Calculations on tetragonal Cr2FeGaN (P4/mmm) (under biaxial strain of -1.2% in the (001) plane) with HSE06 yield a magnetic moment per atom of 1.55 μB per atom.
With PBEsol, we obtain for orthorhombic CrFe (Pmma) a magnetic moment per atom of 0.07 μB per atom. Experiment gives Fe0.5Cr0.5 (alloy, Im-3m) a saturation moment per atom of 0.93 μB (saturation magnetisation at 0 K).
With LDA, we obtain for trigonal VMo2TaTe8 (P3m1) a magnetic moment per atom of 0.07 μB per atom.
Calculations on cubic Ca3IrO6 (Fm-3m) with PBEsol yield a magnetic moment per atom of 0.13 μB per atom.
With mBEEF, we obtain for orthorhombic VMnCoCu (Pmmm) (remark: doubtful) a magnetic moment per atom of 0.46 μB per atom.
Calculations on hexagonal CsVCl3 (P63/mmc) with PBEsol yield a magnetic moment per atom of 0.44 μB per atom.
With PBEsol+U, we obtain for rhombohedral Hg2CrAl3O8 (R-3m) a magnetic moment per atom of 0.21 μB per atom.
With r2SCAN, we obtain for LaMnCuP2 (F222) a magnetic moment per atom of 0.63 μB per atom.
With r2SCAN, we obtain for orthorhombic CaFeSi2 (Cmcm) (in the CaFeGe2 lattice) a magnetic moment per atom of 0.00 μB per atom.
With HSE06, we obtain for orthorhombic Fe5Pt4Ni (Pmmm) a magnetic moment per atom of 1.85 μB per atom.
Calculations on CrPt2Cd (P4/mmm) with LDA yield a magnetic moment per atom of 0.00 μB per atom.
Calculations on tetragonal GdCdAsO (P4/nmm) with HSE06 yield a magnetic moment per atom of 1.75 μB per atom.